First-principles data

Task: estimate the DFT (r2SCAN) result for M'-type lutetium tantalate.
Answer: density ρ 9.77 g/cm³, formation energy with respect to competing phases -64 meV atom⁻¹ and atomisation energy per atom 7.47 eV atom⁻¹
As measured, LuTaO4 (phase not stated) has a density of 9.75 g/cm³.

Task: estimate the PBEsol+DMFT at 600 K result for ferrous sulfide (I-4m2) (double counting: following, kelvin: 600).
Answer: magnetic-ion contribution to the states at the poorer edge of that gap 88 %

Task: estimate the r2SCAN, under hydrostatic pressure result for Ba4NI2Cl3 (C2).
Answer: hydrostatic bulk modulus 18 GPa

Task: estimate the DFT (r2SCAN) result for Na2GeP2 (Ibam).
Answer: magnetic moment 0.0 μB per atom

Task: estimate the DFT (r2SCAN) result for barium zirconium borate (P-31c).
Answer: V/N 13 Å^3/atom
Measurements on BaZr(BO3)2 (R3c) find a volume of 13.07 Å³/atom (diffraction).

Q: What does DFT (r2SCAN) give for FeSI (I2<sub>1</sub>2<sub>1</sub>2<sub>1</sub>)?
A: The maximum local magnetic moment is 3.33 μB, the saturation magnetization is 0.00 T and the ferromagnetic stabilization energy relative to the lowest competing magnetic order is -522 meV per magnetic atom.

Q: What does DFT (r2SCAN) give for YFe2Ge2 (I4/mmm)?
A: The maximum local magnetic moment is 2.76 μB, the saturation magnetization is 0.74 T, the unsigned degree of spin polarisation at E<sub>F</sub> is 4 % and the ferromagnetic stabilization energy relative to the lowest competing magnetic order is 31 meV per magnetic atom.

Q: What does DFT (r2SCAN) give for indium(III) fluoride (R-3c)?
A: The magnetic moment is 0.0 μB per atom.

Task: estimate the hybrid DFT (HSE06) result for SnHgNa<sub>2</sub>Te<sub>4</sub> (I-42m).
Answer: computed min. direct gap 1.02 eV, density ρ 5.76 g/cm³ and formation energy with respect to competing phases 28 meV atom⁻¹

Task: estimate the r2SCAN+U result for MnRbF<sub>4</sub> (C2/m).
Answer: magnetic moment 0.7 μB per atom

Task: estimate the DFT (PBE) result for ZrBr (C2/m).
Answer: V/N 26 Å^3/atom
Experiment gives ZrBr (R-3m) a volume of 24.86 Å³/atom (diffraction).

Task: estimate the r2SCAN+rVV10 result for TlLiTe (P4/nmm).
Answer: V/N 28 Å^3/atom